Calculated properties

V4InGaC2 (P-6m2, no. 187) was studied in DFT-r2SCAN, where its DOS near E_F (about ±0.2 eV) equals 0.591 states/eV per atom. CuGeP2 (I-42d, no. 122) was studied in MACE-MPA-0 (machine-learned potential) (remark: without LO-TO splitting), where its highest optical phonon frequency at Γ equals 296 1/cm. Within GLLB-SC, Cd4Pb2Se3STe2 (C2, no. 5) is found to have a hole effective mass (harmonic mean over directions) of 0.818 m₀. Within DFT-r2SCAN, K2O (P42/mnm, no. 136) (remark: doubtful) is found to have a hole effective mass (harmonic mean over directions) of 4.043 m₀. Within HSE06+BSE, CaB2SiO6 (R-3, no. 148) is found to have a binding energy of the first direct exciton of 1.412 eV, an excitation energy of the lowest-lying bright excitonic state of 6.929 eV and a real part of the complex refractive index at 589 nm with excitonic effects of 1.808. Within r2SCAN+rVV10, TiS3 (Cmcm, no. 63) (biaxially strained by +0.75% in the (010) plane) is found to have a volume of 19.1 Å³/atom. Measurements on unstrained TiS3 (P21/m) find a volume of 18.12 Å³/atom (293 K, diffraction). Within DFT-PBEsol, hexagonal close-packed Pt (remark: without LO-TO splitting) is found to have a highest optical phonon frequency at Γ of 181 1/cm. pyrochlore Lu2V2O7 (Fd-3m, no. 227) (6 GPa) was studied in DFT-r2SCAN, where its a-axis lattice constant equals 9.814 angstrom, its theoretical density equals 7.925 g/cc, its mean NN distance equals 1.972 angstrom, its minimum first-shell coordination distance d_min of Lu equals 2.125 angstrom, its longest Lu–X distance (X = first-shell neighbor) equals 2.125 angstrom and its ΔV/V equals -2.560 %. In experiments on Lu2V2O7 (Fd-3m) at ambient pressure, a = 9.937 Å (powder XRD). Within Stillinger-Weber (force field), α-GaN is found to have a volume of 11.5 Å³/atom. When it is measured, the volume is 11.52 Å³/atom (diffraction). YZnGa (P63mc, no. 186) (4 GPa) was studied in DFT-r2SCAN, where its DOS near E_F (about ±0.2 eV) equals 0.132 states/eV per atom. Within DFT-r2SCAN, PtCdAgZn (P4mm, no. 99) (at the lattice parameters of PtAuAgZn) is found to have a phonon-limited in-plane resistivity ρ_ab at 300 K of 6.132 μΩ cm, a 300 K lattice-scattering resistivity along c of 6.185 μΩ cm, an electron-phonon coupling constant λ of 0.264 and an electronic mean free path at T = 300 K of 18.80 nm. Within DFT-r2SCAN, Y4AsBiSb2 (Cmmm, no. 65) is found to have a DOS near E_F (about ±0.4 eV) of 0.133 states/eV per atom, a highest Gamma-point phonon wavenumber of the calculated cell of 190.7 1/cm and an enthalpy of mixing ΔH_mix from the Cmmm end members Y4AsSb3 and Y4AsBi3 of -6.379 meV per atom. Within DFT-PBEsol, Ag3SO4F (P-43m, no. 215) is found to have a volume of 13.5 Å³/atom. Within DFT-r2SCAN, Hg5S3Te2 (R3m) is found to have a theoretical E_g of 0.00 eV. half-Heusler ZrCoAs was studied in WC, where its conduction-band effective mass equals 2.41 m₀. Within DFT-PBEsol, Be3CdSeTe3 (R3m, no. 160) is found to have a minimum optical phonon frequency ω_min at the Γ point (imaginary modes negative) of 32.13 1/cm. HfMoGe4 (C2/m, no. 12) was studied in DFT (LDA), where its theoretical E_g equals 0.00 eV. LuZr3In2 (P-3m1, no. 164) was studied in DFT-r2SCAN, where its elastic tensor component C33 equals 163.3 GPa, its elastic tensor component C44 equals 46.21 GPa, its Poisson's ratio (Hill) equals 0.277, its longitudinal sound velocity v_l (polycrystalline) equals 4.365 km s⁻¹, its transverse acoustic velocity v_T in polycrystalline form equals 2.426 km s⁻¹ and its Debye temperature from elastic constants equals 282.2 K. Within DFT-r2SCAN, Na3AuO (Pm-3m, no. 221) (biaxially strained by +2% in the (001) plane) is found to have a theoretical density of 4.870 g/cc, a mean NN distance of 2.469 angstrom, a minimum first-shell coordination distance d_min of O of 2.247 angstrom, a longest O–X distance (X = first-shell neighbor) of 2.312 angstrom and a strain perpendicular to the (001) plane of -0.868 %. Cd4BeSe2Te3 (Imm2, no. 44) was studied in r2SCAN0, where its volume equals 29.6 Å³/atom. chalcopyrite MgSiN2 ((001) in-plane biaxial strain of +3%, no out-of-plane cell relaxation) was studied in DD-RSH-CAM, where its theoretical E_g equals 5.63 eV. Experimentally, unstrained MgSiN2 (wurtzite-type superstructure, orthorhombic, Pna21) has a band gap of 5.6 eV (powder, X-ray absorption and emission spectroscopy). Co7Au (Fm-3m, no. 225) was studied in DFT-HSE06, where its volume equals 12.8 Å³/atom. Within DFT-r2SCAN, BeCdGe2Bi4 (I-4, no. 82) (remark: without LO-TO splitting) is found to have a highest optical phonon frequency at Γ of 400 1/cm. Within SCAN, Ca2MnTeO6 (Fm-3m, no. 225) (remark: not the ground state) is found to have a magnetization M of 0.22 μB per atom. TaPtAl (Imma) was studied in r2SCAN+rVV10, where its enthalpy of formation equals -0.73 eV per atom. Within DFT-HSE06, InBiOTe (Cmme, no. 67) (1.5 GPa) is found to have a volume of 23.7 Å³/atom. Within DFT-PBEsol, ScPdGa (Cmcm, no. 63) is found to have a longitudinal sound velocity v_l (polycrystalline) of 5.032 km s⁻¹, a transverse acoustic velocity v_T in polycrystalline form of 2.604 km s⁻¹ and a Debye temperature from elastic constants of 338.3 K. Sn2Si7C (R3m, no. 160) ((0001) in-plane biaxial strain of +1.5%, no out-of-plane cell relaxation) was studied in DFT-PBEsol, where its DOS near E_F (about ±0.2 eV) equals 0.112 states/eV per atom, its strain-induced change in total energy equals 5.472 meV per atom and its mean in-plane stress (negative in compression) equals 2.772 GPa. Within DFT-r2SCAN, K4HClBr2 (P2/m) (+0.75% biaxial strain in the (001) plane) is found to have a static ε_r of 6.4. Ba3Pd3Zn3AlSi2 (Cm) was studied in DFT-HSE06, where its DOS near E_F (about ±0.4 eV) equals 0.414 states/eV per atom. Within HSE12, L12 NbRh3 (biaxially strained by -3% in the (110) plane) (remark: without LO-TO splitting) is found to have a highest optical phonon frequency at Γ of 286 1/cm. AlSnSe3 (P-31m, no. 162) was studied in rMS-RPBEl, where its conduction-band effective mass equals 0.15 m₀.